Task: estimate the r2SCAN+rVV10 result for Nb2CoS4 in Pc, monoclinic.
Answer: volume 17.9 Å^3/atom

Q: What does r2SCAN give for VCo3Si6 in P-4c2?
A: The volume is 12.3 Å^3/atom.

Q: What does HSE06+D3 give for ordered Hg0.8Cd0.2O in P1, triclinic?
A: The volume is 15.5 Å^3/atom.

Task: estimate the PBE0 result for Lu4B2O9 in P1.
Answer: volume 12.1 Å^3/atom

Task: estimate the r2SCAN+U result for SrCaMn2O6 in Pmn21.
Answer: volume 10.7 Å^3/atom

Task: estimate the r2SCAN result for Ti3CN in Imm2.
Answer: volume 11.8 Å^3/atom

Q: What does r2SCAN+U+rVV10 give for Mn5K2Cl12 in C2/m, monoclinic?
A: The volume is 24.7 Å^3/atom.

Q: What does r2SCAN give for LiGd5Tl2N2 in P4/mmm?
A: The volume is 22.0 Å^3/atom.

Q: What does r2SCAN give for Ta2GdB6 in P63/mmc, hexagonal?
A: The volume is 10.5 Å^3/atom.

In the lab, PbO (P4/nmm) shows a volume of 19.67 Å³/atom (182 K, diffraction).
Task: estimate the PBE result for PbO in Cmcm.
Answer: volume 21.6 Å^3/atom

Q: What does HSEsol give for NaAlTe2 in P3121?
A: The volume is 32.2 Å^3/atom.

Q: What does r2SCAN+rVV10 give for Pd2Se3S in P21?
A: The volume is 21.2 Å^3/atom.

Task: estimate the r2SCANh result for Na2LiScO2N6 in C2/m, monoclinic.
Answer: volume 11.4 Å^3/atom

Q: What does r2SCAN+rVV10 give for Mn7Sb8 in P-3m1?
A: The volume is 21.9 Å^3/atom.

Task: estimate the r2SCAN result for Al2Ni in P-62m, hexagonal.
Answer: volume 13.1 Å^3/atom

Task: estimate the r2SCAN result for RuNbZr2 in P4/mmm, tetragonal.
Answer: volume 18.9 Å^3/atom

Measurements on Ga5CoU (P4/mmm) find a volume of 17.21 Å³/atom (diffraction).
Task: estimate the r2SCAN result for Ga5CoU in P4/mmm, tetragonal (non-spin-polarized).
Answer: volume 16.7 Å^3/atom

Task: estimate the r2SCAN+rVV10 result for TaInS2 in P63/mmc, hexagonal.
Answer: volume 20.6 Å^3/atom

Q: What does r2SCAN+rVV10 give for La3Au3Sb4 in I-43d?
A: The volume is 26.2 Å^3/atom.

In experiments on ZnNa2GeO4 (Pc), the volume is 13.26 Å³/atom (diffraction).
Q: What does r2SCAN give for ZnNa2GeO4 in Pc, monoclinic (non-spin-polarized)?
A: The volume is 13.2 Å^3/atom.

Q: What does r2SCAN+U give for MoVLiCl6 in R3, rhombohedral?
A: The volume is 21.5 Å^3/atom.

When VKF3 (Pm-3m) is measured, the volume is 14.10 Å³/atom (diffraction).
Q: What does r2SCAN+U give for VKF3 in P63/mmc, hexagonal?
A: The volume is 15.4 Å^3/atom.

Task: estimate the r2SCAN+rVV10 result for LiNaTeO4 in P2/m, monoclinic.
Answer: volume 12.4 Å^3/atom

Task: estimate the r2SCAN+U+rVV10 result for NiLiO2 in C2/m, monoclinic.
Answer: volume 8.3 Å^3/atom